crystal	space group	system	expt.	method	remark	result
trigonal SnSi6C	P3m1	-	-	LDA	-	V/N 18.7 A^3/atom
orthorhombic NbMo2Si6	C222	-1% isotropic strain within the (001) plane	-	r2SCAN	-	lowest optical-branch frequency at the BZ center (negative for an imaginary mode) 183.1 cm^-1
tetragonal Cd2GeTe4	I-4	in the Hg2GeTe4 lattice	-	HSE06	-	nearest-neighbor distance averaged over all atoms 2.673 Å; Cd-site bond length averaged over the 4 nearest neighbours 2.852 Å
cubic Ag7Sn	Fm-3m	-	-	GAM	without LO-TO splitting	highest-frequency Γ mode without LO–TO splitting 163 cm^-1
cubic HfRuCoGa	F-43m	-	-	mBEEF	-	V/N 14.0 A^3/atom
SnSb2O6	C2/c	-	-	PBEsol	-	V/N 12.8 A^3/atom
tetragonal Co3GaAl2	P4/mmm	-	-	PBEsol	-	E_form -0.53 eV/atom
trigonal ScY3Ga2N6	P3m1	-	-	HSE06	-	calculated band gap 2.03 eV
monoclinic CuAgSi2N2O2	Pm	-	-	r2SCAN	-	Si-site bond length averaged over the 4 nearest neighbours 1.677 Å
B19 MoIr	Pmma	-	-	PBEsol	-	E_form -0.34 eV/atom
tetragonal FeSi2	P4/mmm	-2.4% equibiaxial strain in (001), other strain components zero	-	SG4	without LO-TO splitting	highest-frequency Γ mode without LO–TO splitting 577 cm^-1
L12 Fe3Pt	Pm-3m	-	ordered moment 2.7 μB (ordered fcc, for Fe)	HSEsol	-	DOS within ~0.2 eV of E_F 0.677 states/eV per atom; electron spin polarization in an energy window around E_F -77.58 %; maximum atom-resolved spin moment 3.290 Bohr magnetons
tetragonal Ti2FeIr2NiAl2	P-4m2	-	-	LDA	-	DOS within ~0.2 eV of E_F 0.572 states/eV per atom
monoclinic Ag2CdSnS4	Pm	uniaxial [100] strain of +1.5%	-	r2SCAN	without LO-TO splitting	highest-frequency Γ mode without LO–TO splitting 351 cm^-1
orthorhombic TaWRe2P4	Fmm2	-	-	PBEsol	-	V/N 14.2 A^3/atom
AgZnInS3	Cm	-	-	PBEsol	-	V/N 22.2 A^3/atom
tetragonal V4WRu	P4/mmm	-	-	rev-vdW-DF2	-	DOS within ~0.2 eV of E_F 0.601 states/eV per atom
orthorhombic GaAlBP3	Imm2	-	-	HSE06	-	calculated band gap 1.54 eV
cubic Ti3ZnC	Pm-3m	-	-	SG4	-	V/N 14.0 A^3/atom
epsilon-Au3In	-	uniaxial [001] strain of -3%	-	HSE06	-	DOS within ~0.2 eV of E_F 0.266 states/eV per atom; σ (uniaxial, tension positive) -1.335 GPa
trigonal SnGe6Si	P3m1	under 1 GPa	-	PET-MAD-S 1.6 (machine-learned potential)	without LO-TO splitting	highest-frequency Γ mode without LO–TO splitting 373 cm^-1
Cs4BeP2	R-3m	-	-	DD-RSH-CAM+SOC	-	calculated smallest direct gap 2.580 eV
MgSiO3 post-perovskite	-	uniaxial [010] strain of -1%	unstrained MgSiO3 (Pbca): volume 10.39 Å³/atom (diffraction)	rigid-ion Morse (force field)	-	V/N 8.6 A^3/atom
monoclinic Si3C	C2/m	+1.5% isotropic strain within the (001) plane	-	GFN1-xTB (tight binding)	-	calculated band gap 0.00 eV
monoclinic CuNbO3	C2/m	+1.6% isotropic strain within the (001) plane	CuNbO3 (C2/m): a = 9.499, b = 8.439, c = 6.768 Å (powder X-ray diffraction, on the paper's own axes)	r2SCAN	-	lattice constant a 9.696 Å; cell length b 8.686 Å; c 6.715 Å; crystal density 4.803 g cm⁻³; nearest-neighbor distance averaged over all atoms 1.838 Å; shortest O nearest-neighbour distance 1.783 Å
AlB2-type ScB2	-	-	-	r2SCAN+D3(BJ)	-	DOS within ~0.4 eV of E_F 0.270 states/eV per atom; Drude plasma energy ħω_p averaged over directions 5.617 eV; in-plane Drude plasma frequency 5.752 eV; intraband plasma energy for polarisation parallel to the c axis 5.337 eV; direction-averaged resistivity scaling figure of merit (ρ_0λ) 10.52 10⁻¹⁶ Ω m²; bulk resistivity × MFP, basal plane 9.869 10⁻¹⁶ Ω m²
tetragonal MgZr2Ti	P4/mmm	-	-	LDA	-	E_form -0.01 eV/atom
rhombohedral MgBi2Te4	R-3m	shear strain of +2.4% between the [0001] and [1-100] directions	-	r2SCAN+D3(BJ)	-	nearest-neighbor distance averaged over all atoms 2.989 Å; shortest Bi nearest-neighbour distance 3.024 Å; longest center-to-vertex distance in the Bi coordination polyhedron 3.276 Å
monoclinic BeZn3TeS3	Cm	-	-	MN15	-	calculated band gap 4.28 eV
trigonal WAlC2	P3m1	-	-	optB88-vdW	-	E_form 0.19 eV/atom
V3Co2Ir	C2/m	-	-	HSE06	-	V/N 12.0 A^3/atom
beta-V2N	P-31m	-	-	PET-OMat-S (machine-learned potential)	-	lowest optical-branch frequency at the BZ center (negative for an imaginary mode) 184.3 cm^-1